Simulation summary

| Formula | Space group | Case | lab value | Method | Remark | Result |
|---|---|---|---|---|---|---|
| ordered CaMg0.5Zn0.5 | Fm-3m | - | - | r2SCAN meta-GGA | - | magnetic moment per atom 0.0 μB/atom |
| Fe5AlS8 | F-43m | - | - | DFT (PBEsol) | - | ΔE_f -0.6 eV atom⁻¹ |
| Cs2RbAsTe3 | C2/c | (110) facet | - | r²SCAN+rVV10 | - | E_vac − E_VBM 4.2 eV |
| Ca4ZrIr | P4/nmm | - | - | DFT (PBEsol) | - | theoretical density 3.74 g/cm³; formation energy with respect to competing phases 30 meV/atom; total DOS at the Fermi energy 1.39 per eV per atom |
| KVMoO6 | R3m | - | - | r²SCAN+rVV10 | - | theoretical density 4.08 g/cm³; formation energy with respect to competing phases 89 meV/atom; energy of cohesion 5.51 eV atom⁻¹ |
| CaB6 | Pm-3m | - | bulk modulus = 170 GPa (powder, synchrotron XRD in a diamond anvil cell at room temperature) | r2SCAN meta-GGA | - | bulk modulus K 155 GPa |
| LiAlW2Si3N8 | Pmma | - | - | HSE06 hybrid DFT | - | calculated bandgap 2.6 eV |
| RbCu2TaTe4 | Pma2 | - | - | r2SCAN meta-GGA | - | modulus of elasticity in shear 10 GPa; E-modulus 25 GPa |
| B2AsP | P-4m2 | start: r²SCAN | - | G0W0@r²SCAN | - | minimum direct band gap E_g (G0W0 on r2SCAN) 2.18 eV; difference between the direct and fundamental band gaps (G0W0 from r2SCAN) 0.18 eV |
| Ba2Sr2LaAl3Ta2O15 | R-3m | - | - | MPB, on r²SCAN with the gap of HSE06 | - | short-wavelength limit of anomalous group-velocity dispersion in a waveguide 574 nm |
| Sc4As3Se | Pm-3m | - | - | r2SCAN meta-GGA | - | mean atomic volume 20 Å³ per atom |
| rutile GeO2 | P42/mnm | - | highest zone-centre phonon = 870 cm⁻¹ (rutile, single crystal, B2g, Raman) | B3LYP | without LO-TO splitting | highest Γ-point phonon frequency 835 cm⁻¹ |